Measurements on Sn (Fd-3m) find a volume of 34.19 Å³/atom (diffraction).
Q: What does GFN1-xTB (tight binding) give for α-Sn (Fd-3m)?
A: The average volume per atom is 34.4 A^3/atom.

Task: estimate the rVV10 result for Ge₂Sc₂Te₅ (P3̄m1) ([11̄00] axis strained uniaxially by +1%).
Answer: calculated minimum direct band gap 0.806 eV

Q: What does PET-MAD-S 1.6 (machine-learned potential) give for CuZr (Cm)?
A: The average volume per atom is 17.4 A^3/atom.

Task: estimate the GGA-PBE result for FeTaS₄ (Cmmm) (-0.5% biaxial strain parallel to (001)).
Answer: longest S bond length in the first coordination shell 2.472 Å and strain along the (001) plane normal 0.307 %

Q: What does PBE+D3(BJ) give for GaAlNSb (R3m) (at 2 GPa)?
A: The cell parameter a is 3.118 Å, the cell parameter along the c axis is 24.67 Å, the crystallographic density Dx is 5.577 g/cm³, the mean distance to the closest neighbouring atom is 2.106 Å, the shortest Sb–neighbor distance in the first coordination shell is 2.705 Å and the longest Sb bond length in the first coordination shell is 2.705 Å.

Task: estimate the rev-vdW-DF2 result for CdTeMoO6 (P-421m) (-3% biaxial strain in the (001) plane).
Answer: energy difference ΔE with respect to the unstrained lattice 15.38 meV/atom and mean in-plane stress (negative in compression) -5.821 GPa

Task: estimate the GGA-PBEsol result for CrN (I4/mmm) (-1.2% biaxial strain parallel to (001)).
Answer: magnetization M 0.00 μB/atom

Task: estimate the GGA-PBE result for Na₃FeAl₉Si₅ (P6̄2m).
Answer: formation energy per atom -0.07 eV per atom

Task: estimate the GGA-PBE result for ordered Zn₀.₇₅Cd₀.₂₅F₂ (Pm3̄m).
Answer: softest optical mode frequency at q = 0 (negative if unstable) -187.1 cm^-1, average ε∞ 2.826, static refractive index n(0) averaged over directions 1.681 and signed birefringence (nε − nω) 0.000

Task: estimate the MACE-MPA-0 (machine-learned potential) result for monoclinic SrBiO₃.
Answer: formation energy per atom -2.01 eV per atom

Q: What does LAK give for Sn₂HfTiO₆ (Amm2)?
A: The calculated bandgap energy is 2.30 eV.

Task: estimate the PET-OMat-S (machine-learned potential) result for SnAu3 (I4/mmm).
Answer: elastic constant C11 105.3 GPa, elastic constant C12 86.35 GPa, elastic constant C13 87.20 GPa, elastic constant C33 121.2 GPa and elastic constant C44 6.61 GPa

Q: What does GGA-PBEsol give for Cd5Zn2SSe6 (R3m) (+4.5% biaxial strain in the (10-10) plane)?
A: The strain along the (101̄0) plane normal is -4.510 %.

Q: What does GGA-PBE give for InGa₂P₃ (P3m1) (-3.6% biaxial strain parallel to (112̄0)) (remark: without LO-TO splitting)?
A: The highest phonon wavenumber at q = 0 (without LO–TO splitting) is 385 cm^-1.

Q: What does r²SCAN give for KCrAs (P4/nmm) (remark: doubtful: it includes the strain energy of another functional's geometry)?
A: The formation energy per atom is -0.33 eV per atom.

Task: estimate the GGA-PBEsol result for ordered Hf₀.₅Zr₀.₅O₂ (P4̄m2).
Answer: softest optical mode frequency at q = 0 (negative if unstable) 98.36 cm^-1 and average ε∞ 5.365